* CaTeO4 [P2/c]: HSE06 softest optical mode frequency at q = 0 (negative if unstable) 100.2 cm⁻¹
* 9R perovskite BaSiO3, -4.5% strain applied along the [1-100] axis: r2SCAN static k value 30.2; vs lab value: unstrained BaSiO3 (P212121): static permittivity 11.1 (polycrystal, 92.4% dense, Hakki-Coleman resonator)
* orthorhombic Au4AgSn3 [Pmm2]: optB88-vdW (remark: doubtful: it relaxed to a cell whose proportions differ from the given one's by over 8%) ΔE_f -0.01 eV per atom
* Ba2CaH6 [Fm-3m]: optB88-vdW C44 15.74 GPa, Poisson's ratio from the Hill-averaged bulk and shear moduli 0.215, longitudinal sound speed in the polycrystalline material 3.940 km s⁻¹, aggregate shear-wave velocity V_S 2.375 km s⁻¹, Debye temperature (elastic) 304.4 K
* cubic Mn2FeSn [F-43m]: HSE06 (remark: without LO-TO splitting) highest Γ-point phonon frequency 196 cm⁻¹
* tetragonal CdZnGe2Bi4 [I-4], biaxially strained by -1.5% in the (001) plane: MACE-MPA-0 (machine-learned potential) ΔE vs. the undeformed cell 1.257 meV/atom, average of the two in-plane principal stresses (tension taken as positive) -0.392 GPa
* Hf2VPd2 [I4/mmm]: HSE06 net spin moment 0.61 μB/atom
* tetragonal CdHgZn2Se4 [P-42m]: HSE06 ΔE_f -0.69 eV per atom
* Ba7CaO8 [P-6m2]: PBEsol ΔE_f -2.63 eV per atom
* rhombohedral RbGaH [R-3m]: r2SCAN (remark: doubtful) average nearest-neighbor distance ⟨d_NN⟩ 2.077 Å
* half-Heusler LiZnAs [F-43m], uniaxial strain ∥ [110]: +2%, transverse dimensions constant: r2SCAN ΔE vs. the undeformed cell 2.698 meV/atom, stress along the uniaxial loading direction (positive for tension) 2.526 GPa
* ZnGeN2 [R-3m], -1% biaxial strain in the (10-10) plane: r2SCAN perpendicular strain ε_⊥ along the (10-10) normal 0.546 %